First-principles data

GeSi2O6 [C2/c], element: Si / GIPAW in r2SCAN-L, on the structure from r2SCAN / mean ²⁹Si NMR shift: -107 ppm / max. shielding span Ω(²⁹Si): 18 ppm
kappa-Ga2O3 [#33] / r2SCAN / V/N: 10 A^3/atom [expt.: Ga2O3 (C2/m): volume 10.44 Å³/atom (273 K, diffraction)]
Mg2Si2AsP3 [C2] / HSE06 / V/N: 21 A^3/atom
Hg3Ti3O [#227] / r2SCAN+rVV10 / heat of formation: -0.7 eV/atom
SiB6 [#166] / r2SCAN / V/N: 9 A^3/atom [expt.: SiB6 (Pm-3m): volume 10.06 Å³/atom (diffraction)]
(NO2)7Sb8(PO2)F48 [Immm] / HSE06 / bandgap calculated with spin–orbit coupling (SOC): 5.51 eV
PbLa2Te(110) [#123] / the study of adsorption in HSE06+D4 (starting from r2SCAN+rVV10's structures) / CO adsorption energy (HSE06+D4): -0.65 eV
Al3PtTi2 [#65] / r2SCAN / computed band-gap energy: 0.0 eV
ZrBaTe3 [#62] / r2SCAN+rVV10 / bulk modulus: 38 GPa
ReSrBaLiN4 [#11], spin polarization neglected / r2SCAN / crystallographic density D_x: 6.02 g cm⁻³ / E_coh per atom: 4.97 eV/atom
Pt2Ni3Fe3 [#69] / r2SCAN / V/N: 12 A^3/atom
Cd3Ti3O(111) [#227] / r2SCAN / surface energy per unit area: 0.8 J m-2
Zn2Si2SbAs3 [#5], gallium substituting for silicon (Ga_{Si}) / a hydrogen-like model (on r2SCAN's band mass) (remark: a hydrogen-like estimate) / acceptor CTL w.r.t. VBM: 0.02 eV / energy separation between the deepest defect level and the nearest band edge: 0.02 eV
Pd3Ba2(010) [#64] / r2SCAN / surface energy per unit area: 0.6 J m-2
ZnAg16Ca7Se16 [#8], spin polarization neglected / r2SCANh / computed band-gap energy: 1.4 eV
Al2Cu3Ba(120) [#63] / r2SCAN / surface energy per unit area: 1.0 J m-2
ZnErAsO(001) [#129] / r2SCAN+rVV10 / surface energy per unit area: 1.0 J m-2
Au3Ho3Sb4 [#220] / r2SCAN / heat of formation: -0.9 eV/atom
Sn3GeO8 [#71], interstitial indium (In_{i}) / the study of a defect (r2SCAN, against HSE06's band edges) / defect formation energy for a midgap Fermi level, minimized over the allowed atomic chemical potentials: 1.00 eV / midgap interstitial formation energy E_form relative to the elemental phase: 0.41 eV
AlPt6La2 [#166] / r2SCAN / V/N: 19 A^3/atom
Au5Pd3 [#115] / r2SCAN / bulk modulus: 166 GPa
Zr2ScSb [#131] / r2SCAN (remark: the magnetic order is undecided) / total magnetic moment per atom: 0.0 μB per atom
AuYO2(21-30) [#194] / r2SCAN / surface energy per unit area: 1.0 J m-2
CdHgMg2S4 [#7] / r2SCAN+rVV10 / heat of formation: -1.1 eV/atom
Rh7Ba8SbF40 [#2] / HSE06 / bandgap calculated with spin–orbit coupling (SOC): 2.00 eV
SnTiO4 [#31] / r2SCAN / crystallographic density D_x: 5.67 g cm⁻³ / signed distance to the hull of all other phases (positive above): 29 meV per atom / E_coh per atom: 5.76 eV/atom
Au5Pd6As(123) [#71] / BEEF-vdW, on RPBE's structures / E_ads(H) from BEEF-vdW: -0.05 eV / ΔE_OOH* (BEEF-vdW): 3.84 eV / hydrogen adsorption energy minus OOH adsorption energy calculated with the BEEF-vdW functional: -3.88 eV
Hf2AsTe2 [R-3m] / r2SCAN+rVV10 / γ (most stable face and termination): 0.18 J m-2 / Φ (lowest-energy face, lowest-energy termination): 4.88 eV
BiGa24Nb7 [#123] / r2SCAN / shear modulus μ: 71 GPa / Young modulus: 178 GPa
SnGe4O9 [#5] / r2SCAN / depth of the in-gap state of the self-trapped hole: 1.89 eV / E_ST (hole): 0.799 eV
AgGe2Te3(103) [#71] / r2SCAN+rVV10 / surface energy per unit area: 0.4 J m-2
CdHgTe2 [#160] / HSE06+D3 / computed band-gap energy: 0.7 eV